DFT results

compound & symmetry & system & theory & remark & cell volume per atom [Å^3/atom] & experiment \\
\hline
cubic Ca$_2$YAuO$_6$ & Fm-3m, no. 225 & - & MACE-MPA-0 (machine-learned potential) & - & 14.1 & - \\
tetragonal CsRbSr$_2$Bi$_2$ & P4mm, no. 99 & - & LAK & - & 51.0 & - \\
orthorhombic Ti$_6$HfNb$_2$In$_3$ & Cmmm, no. 65 & ε$_{biax}$ = +2.4% in the (001) plane & r2SCAN+rVV10+SOC & - & 18.8 & - \\
rhombohedral Zr$_2$CO & R3m, no. 160 & - & OFR2 & - & 12.7 & - \\
tetragonal CsMg$_4$PAs$_2$ & P4/mmm, no. 123 & ε$_{biax}$ = -1% in the (100) plane & GGA-PBEsol & - & 25.2 & - \\
tetragonal SrAcInO$_4$ & I4mm, no. 107 & - & r²SCAN & - & 15.8 & - \\
MgSe & Pmmn & - & DFT-LDA & - & 27.2 & - \\
Al5P4Sb & R3m & +0.5% biaxial strain in the (0001) plane & GGA-PBEsol & - & 22.2 & - \\
orthorhombic AlGaO$_2$Cl$_2$ & Pmm2, no. 25 & - & optB88-vdW & - & 15.6 & - \\
InGa2AlP4 & P-42m & - & MACE-MPA-0 (machine-learned potential) & - & 22.3 & - \\
orthorhombic Cu$_2$Ti & Cmcm, no. 63 & - & r2SCAN+SOC & - & 13.1 & - \\
AgInSn & Ima2 & - & HSE & - & 23.1 & - \\
trigonal Ca$_2$MgO$_3$ & P-3m1, no. 164 & - & GGA-PBEsol & - & 12.1 & - \\
cubic Mg$_6$HfO$_8$ & Fm-3m, no. 225 & - & GGA-PBEsol & - & 10.5 & - \\
rhombohedral In$_3$Ga$_2$AsSb$_4$ & R3m, no. 160 & -1.5% [0001] uniaxial strain & GGA-PBEsol & - & 30.7 & - \\
hexagonal Na$_2$Be$_2$PAs & P-6m2, no. 187 & - & vdW-DF-cx & - & 18.1 & - \\
WMoGe4 & P4/mmm & - & GGA-PBEsol & - & 14.9 & - \\
SrSi & Pnma & - & PET-OMat-S (machine-learned potential) & - & 27.7 & SrSi (Cmcm): volume = 27.64 Å³/atom (diffraction) \\
trigonal SrMgCu$_2$Ga$_2$ & P-3m1, no. 164 & - & r²SCAN & - & 19.5 & - \\
tetragonal LaNi$_2$P$_2$ & I4/mmm, no. 139 & - & PET-MAD-S 1.6 (machine-learned potential) & doubtful: it relaxed to a cell whose proportions differ from the given one's by over 8% & 15.8 & volume = 15.47 Å³/atom (diffraction) \\
trigonal RbScS$_2$ & P-3m1, no. 164 & - & PET-OMAD-S (machine-learned potential) & - & 23.7 & RbScS2 (R-3m): volume = 23.98 Å³/atom (293 K, diffraction) \\
cubic MgIrAgAl & F-43m, no. 216 & - & MACE-MPA-0 (machine-learned potential) & - & 15.5 & - \\
monoclinic SbNSe & P2$_1$/c, no. 14 & - & HSE06+D3(BJ) & doubtful: the cell isn't fully relaxed & 30.4 & - \\
HfGeO4 & Cmmm & at 5 GPa & MS-B86bl & - & 10.8 & HfGeO4 (I41/a) at ambient pressure: volume = 10.34 Å³/atom (diffraction) \\
K2AlH5 & P4/mmm & - & vdW-DF3-opt1 & - & 14.9 & - \\
stannite Cu2CdSnS4 & I-42m & +1.2% uniaxial strain along [100] & PET-MAD-S 1.6 (machine-learned potential) & - & 21.3 & - \\
wurtz-stannite AgCd$_2$GaSe$_4$ & - & - & HISS & - & 26.6 & - \\
Cd5HgS4Se2 & C2 & - & BEEF-vdW & - & 25.0 & - \\
hexagonal Cu$_3$Zn & P6$_3$/mmc, no. 194 & - & SevenNet-l3i5 (machine-learned potential) & - & 12.3 & - \\
Ag4In & C2/m & - & DFT-LDA & - & 17.0 & - \\
cubic VFe$_3$ & Pm-3m, no. 221 & - & SCAN & doubtful & 11.8 & - \\
Au2Ag2In & C2/m & - & GGA-PBEsol & - & 17.6 & - \\